Formula & Symmetry & System & Method & Remark & Result & observed \\
\hline
A15 trichromium silicide & - & - & r2SCAN & - & volume 11.2 Å³ per atom & volume 11.81 Å³/atom (diffraction) \\
zinc-blende CdTe & F-43m & (110) surface, 9.2 Å film & PBE+D3 & - & electron affinity 3.77 eV & CdTe (F-43m): electron affinity 4.4 eV (approximate value) \\
ordered Ge₀.₂₅Si₀.₇₅O₂ & P2/m, #10 & neutral vacant Ge site (Va_Ge), 72-atom cell & PBEsol & doubtful: the moment doesn't fit the electron count, so bands are partly filled on this k-mesh & net spin moment of the cell 2.329 μB; largest spin moment on one atom 0.191 μB & - \\
hcp Y & P63/mmc & (10-10) surface, 12.5 Å film & PBE & doubtful: it includes the strain energy of another functional's geometry & surface energy 0.99 J/m² & - \\
HfSSe & P3m1, #156 & two-dimensional structure, 1 layer & HSE06 & - & calculated smallest direct gap 2.427 eV & - \\
HfTa2C3 & I4/mmm & (001) surface, 6.7 Å film & vdW-DF-cx & doubtful: the k-mesh, or the interpolation on it, may be too coarse & density of states within about 0.2 eV of the Fermi level 0.245 states/eV per atom & - \\
trirutile-type magnesium ditantalate (100) surface & - & 4.7 Å film & PBEsol & - & mean distance to the nearest neighbour 1.883 Å; distance between the film's outermost nuclei 4.401 Å; shortest distance between two atoms 1.816 Å & - \\
CNZr₂ & P4/mmm, #123 & - & PBEsol & - & density of states within about 0.4 eV of the Fermi level 0.249 states/eV per atom; shear modulus (Hill average) 184.2 GPa; Young's modulus (Hill average) 445.1 GPa; energy of mixing from ZrN and ZrC in the Fm-3m structure -45.50 meV/atom; Poisson's ratio (Hill average) 0.208; longitudinal speed of sound in a polycrystal 8.414 km/s & - \\
delta-zinc(II) chloride & - & - & PBEsol & - & lattice constant a 6.367 Å; lattice constant b 7.711 Å; lattice constant c 6.083 Å; density 3.031 g/cm³; mean distance to the nearest neighbour 2.263 Å; shortest distance between two atoms 2.262 Å & a = 6.443, b = 7.693, c = 6.125 Å (X-ray diffraction, on the paper's own axes), density 2.98 g/cm³ (δ, calculated from lattice parameters) \\
BiSbSe₂Te & - & two-dimensional structure & PBE+D3(BJ) & doubtful & ionization potential 5.82 eV & - \\
barium monosilicide (BaSi) & Cmcm, #63 & (001) face, 10.2 Å film & PBEsol & - & density of states at the Fermi level 0.669 states/eV per atom & - \\
Na₂Pt (10-10) surface & P6₃/mmc, #194 & 16.9 Å film & rev-vdW-DF2 & doubtful: it includes the strain energy of another functional's geometry & surface energy 0.62 J/m² & - \\
ReSTe & I-4m2, #119 & neutral native Te interstitial (Teᵢ), 24-atom cell, from the pure elements & LAK & doubtful: it includes the strain energy of another functional's geometry & formation energy 6.63 eV & - \\
Ge2BiSbTe5 & Cm & (010) surface, 12.1 Å film & LDA & - & calculated smallest direct gap 0.663 eV & - \\
AuCu2Sn & Cmcm & (001) surface, 4.4 Å film & PBEsol & - & surface energy 0.97 J/m² & - \\
AuGeLu & P6₃mc, #186 & - & LDA & - & lattice constant a 4.347 Å; lattice constant c 6.952 Å; density 12.98 g/cm³; mean distance to the nearest neighbour 2.686 Å; shortest distance between two atoms 2.593 Å & a = 4.377, c = 7.117 Å (single crystal, 295 K, single-crystal X-ray diffraction) \\